Calculated properties

Task: estimate the BEEF-vdW result for CaAg2 (space group Imma).
Answer: DOS within ~0.2 eV of EF 0.387 states/eV per atom

Q: What does PBEsol give for cubic RbK2P (space group Fm-3m, No. 225) (remark: doubtful)?
A: The hole effective mass mh* harmonically averaged over directions is 1.011 m₀.

Task: estimate the B1WC result for wurtzite CdTe (+4.5% shear, axes [11-20] and [1-100]).
Answer: calculated energy gap 1.54 eV
When CdTe (P63mc) is measured, the band gap is 1.47 eV (film, UV-Vis absorption).

Task: estimate the r2SCAN result for MgCu2SiS4 (space group Pmn21) (+1.5% biaxial strain in the (001) plane, other dimensions held).
Answer: calculated energy gap 2.06 eV
Experiment gives unstrained MgCu2SiS4 (orthorhombic, Pmn21) a band gap of 3.2 eV.